| compound | symmetry | system | theory | remark | result | lab value |
|---|---|---|---|---|---|---|
| CuRuCo4Ni4 | P2/m, #10 | - | DFT (r2SCAN) | - | net magnetization 1.09 μB/atom | - |
| InGa5P3Sb3 | P3m1 | -3% biaxial strain in the (11-20) plane | DFT (PBEsol) | - | min. optical phonon freq. at Γ (imag. as negative) 21.10 1/cm | - |
| Nb2WB6 | R-3m, #166 | - | rMS-RPBEl | - | N(E) within ~0.2 eV of EF 0.403 states/eV per atom | - |
| zinc-blende LiF | - | - | DFT (PBEsol) | - | mean atomic volume 10.0 Å³/atom | LiF (Fm-3m): volume 8.17 Å³/atom (diffraction) |
| C2HgN2 | I-42d | at 1 GPa | r2SCAN+rVV10 | - | mean atomic volume 18.4 Å³/atom | C2HgN2 (I-42d) at ambient pressure: volume 20.90 Å³/atom (diffraction) |
| Mn2Fe7 | P-31m, #162 | - | DFT (r2SCAN) | not the ground state; doubtful: the cells may be in different spin or electronic states, so their differences needn't come from the stated change; without LO-TO splitting | highest Γ-point phonon frequency 291 1/cm | - |
| Mn3RuSn8 | P422 | - | MS2 | doubtful: it includes the strain energy of another functional's geometry | enthalpy of formation -0.16 eV per atom | - |
| Al2BPAs2 | P3m1, #156 | +1% biaxial strain in the (0001) plane | DFT (r2SCAN) | - | energy difference ΔE with respect to the unstrained lattice 2.061 meV per atom; mean biaxial stress (tension positive) 1.738 GPa | - |
| Fr2LuAgI3Br3 | Fmm2, #42 | - | DFT (r2SCAN) | - | mean atomic volume 39.6 Å³/atom | - |
| Ga3B2As5 | R3m, #160 | - | PET-OMat-S (machine-learned potential) | - | mean atomic volume 19.7 Å³/atom | - |
| CuCdAlS3 | Cm, #8 | - | r2SCAN-L | doubtful | hole conductivity effective mass (directional harmonic mean) 1.213 m_e | - |
| Ag2BiGaSe4 | I-4, #82 | - | DFT-LDA | - | enthalpy of formation -0.22 eV per atom | - |